YLuAl2O6 in P-3m1, #164, uniaxial strain ∥ [1-100]: +2% | r2SCAN | computed band gap 4.2 eV
BaAg2O2 in I41/amd, #141 | r2SCAN | volume 19 Å³/atom
spinel Co3Se4 in Fd-3m, #227 | PET-OMat-S (machine-learned potential) | volume 17 Å³/atom [measured: Co3Se4 (C2/m): volume 16.29 Å³/atom (diffraction)]
ordered ScTe0.5S0.5 in R3m, #160, biaxial ε_∥ = +2%, (10-10) plane | PET-OMat-S (machine-learned potential) | energy relative to the unstrained cell 8.476 meV/atom | mean in-plane stress, positive in tension 3.032 GPa
In2CaF4 in I4/mmm, #139 | evGW0@r²SCAN | computed band gap 2.5 eV
TlAlF6 in R-3, #148 | TASK | electron effective mass 0.99 m_e
ordered MgHf0.5Zr0.5Sb2 in P2/m, #10 | PBEsol | volume 25 Å³/atom
ordered Sr0.5Ca0.5Ni4Sn2 in I422, #97, biaxial ε_∥ = +2.4%, (110) plane | MS-B86bl | density of states within about 0.4 eV of the Fermi level 0.732 states/eV per atom
Pt5S in C2/m, #12 | r2SCAN (remark: without LO-TO splitting) | highest zone-center phonon 412 cm-1
Sr5Pt4 in C2/m, #12 | PBEsol | computed band gap 0.0 eV
ordered Al2SiSe0.5S0.5 in I-42m, #121 | PBEsol | energy relative to the I-4 order 18.11 meV/atom
PbZn3SSe3 in P3m1, #156 | MS0 | hole mass (harmonic mean over directions) 0.509 m_e
Ti8Co7Ir in I4/mmm, #139, under an applied pressure of 8 GPa | r2SCAN | volume 13 Å³/atom
Pd2Pt2Ni7 in C2/m, #12 | EAM (force field) | shear modulus (Hill average) 55.03 GPa | Young's modulus (Hill average) 149.6 GPa | Poisson's ratio (Hill average) 0.359 | longitudinal speed of sound in a polycrystal 4.468 km/s | transverse speed of sound in a polycrystal 2.094 km/s | elastic Debye temperature 304.9 K
SbCuTe2 in P21/m | PET-OMat-S (machine-learned potential) (remark: without LO-TO splitting) | highest zone-center phonon 168 cm-1
Pb3O4 in Pbam, #55, biaxial ε_∥ = +0.5%, (001) plane | r²SCAN+rVV10 | hole mass (harmonic mean over directions) 0.464 m_e | energy relative to the unstrained cell 0.255 meV/atom | mean in-plane stress, positive in tension 0.453 GPa
Zn2LaAuTe4 in P2/m, #10 | AM05 | density of states within about 0.2 eV of the Fermi level 0.166 states/eV per atom
Zr12AlGaO2 in R-3, +0.5% biaxial strain in the (0001) plane | r2SCAN | density of states within about 0.4 eV of the Fermi level 0.809 states/eV per atom | energy relative to the unstrained cell 0.554 meV/atom | mean in-plane stress, positive in tension 1.022 GPa
Hf6Co4Cu5Au in Amm2, #38, [001] axis strained by -2.4%, remaining dimensions unchanged | MS0 | density of states within about 0.4 eV of the Fermi level 0.712 states/eV per atom
Sr4AuZn3 in Pmm2, #25, -3% biaxial strain parallel to (001), zero out-of-plane strain | PET-MAD-S 1.6 (machine-learned potential) | energy relative to the unstrained cell 11.91 meV/atom | mean in-plane stress, positive in tension -2.213 GPa
ordered In0.5Al0.5S in C2/c, #15, at the lattice parameters of InAlSe2 | HSE06 | computed smallest direct gap 1.417 eV
ordered Hf3Te0.75S0.25 in P1, #1, biaxial ε_∥ = +2.4%, (001) plane | HSE06 | computed band gap 0.0 eV
Fe3Ir3Co8 in Cmmm | PBEsol | volume 11 Å³/atom
MnPdPtO6 in P-31c, #163 | rev-vdW-DF2 | formation energy -1.0 eV/atom